First-principles data

According to HSE06 with spin-orbit coupling where it matters, over all directions, tetragonal Cd₂SnSiP₄ (I4̄) (carriers: electrons) has an electron effective mass m* of 0.16 m_0.
At the PBE0 level, orthorhombic Rb₂BaO₂ (Pbcn) (remark: without LO-TO splitting) shows a maximum zone-center phonon frequency (no LO-TO splitting) of 383 cm^-1.
At the DFT (r2SCAN) level, ScMo (Pm-3m) shows a highest magnetic moment on any atom of 1.36 μ_B, a μ_0M_s of 0.00 T, an unsigned degree of spin polarisation at E_F of 0.00 % and an E(lowest non-FM order) − E(FM) of -16 meV per magnetic atom.
According to Boltzmann equation in r2SCAN+rVV10, tetragonal B₂AsP (I4̄2d) has a proportion of κ_L due to wave-like phonon tunnelling at room temperature (Boltzmann equation, r2SCAN) of 0.09 %, a highest-to-lowest directional ratio of lattice thermal conductivity κ_l at room temperature obtained by solving the BTE with r2SCAN force constants of 1.00, a κ_lat along the lowest-conductivity axis (T = 300 K, BTE, r²SCAN) of 268.03 W m-1 K-1, an average relative linewidth ⟨Γ/ω⟩ at room temperature from the r2SCAN phonon Boltzmann equation of 0.11 % and an average lattice thermal conductivity at room temperature from the Boltzmann transport equation with r2SCAN of 268.68 W m-1 K-1.
According to r2SCAN+U, wolframite-type MnMoO4 (P2/c) has a thermal-conductivity-weighted median phonon mean free path Λ_50 at room temperature (Boltzmann transport, r2SCAN with Hubbard U) of 11.5 nm, a relative weight of four-phonon processes in the scattering of heat-conducting phonons at room temperature (r2SCAN+U Boltzmann transport) of 6.0 % and a fraction of bulk lattice thermal conductivity retained at a grain size of 50 nm (300 K, r2SCAN+U) of 73.2 %.
At the DFT (r2SCAN) level, orthorhombic BaPdCd₂ (Cmcm) shows a crystallographic density D_x of 7.31 g/cm³, a signed distance to the hull of all other phases (positive above) of -22 meV per atom and a density of states at the Fermi level of 0.51 per eV per atom.
According to hybrid DFT (HSE06), monoclinic barium dititanate (C2) has a computed band-gap energy of 3.8 eV. When it is measured, the optical gap is 3.4 eV (roughly, at an unstated temperature, from the optical absorption edge, on a single crystal).
At the DFT (r2SCAN) level, rhombohedral Sc₂SiI₂ (R3̄m) shows a mean atomic volume of 29 Å^3/atom.
At the DFT (r2SCAN) level, hexagonal LaIr₅ (P6/mmm) shows a ratio of the second-largest to the largest principal plasma energy of 0.72, an α_sol (flat surface) of 29 %, a visible light transmission (VLT) at 10 nm film thickness of 19 %, a localized surface plasmon resonance quality factor −ε_1/ε_2 at 633 nm of 0.63, a R(633 nm) of 68 % and a difference in reflectivity between polarization directions at a wavelength of 633 nm of 19 points.
According to HSE06+D3, tetragonal Ag₂InGaTe₄ (I4̄) has a magnetization M of 0.0 μ_B/atom.
According to r2SCAN+rVV10, MgP2 (C2/m) has a hyperbolic bandwidth of 1.51 eV, a chroma of 9, a L* of 62.6, a CIELAB red–green component of 0.00, a CIE b* of 9 and a smallest principal value of ħω_p of 0.67 eV.
At the DFT (r2SCAN) level, the (11-20) surface of HgGa4Sb4Te (R3m) shows a VBM depth below vacuum of 4.8 eV.
At the Meep, on r2SCAN level, rhombohedral CoRu₂S₄ (R3m) shows a polarization extinction ratio (PER) of the wire grid at 193 nm of 25.6 dB and a WGP transmission T (λ = 193 nm) of 28 %.
According to r2SCAN+U, monoclinic tungsten pentoxide (P2/m) has a computed band-gap energy of 0.0 eV.
According to DFT (r2SCAN), monoclinic Lu₂CoGe₆ (C2/m) has a formation enthalpy of -0.5 eV per atom.
According to r2SCAN+rVV10, orthorhombic Ba₃ZnO₄ (Pnma) has a magnetization M of 0.0 μ_B/atom.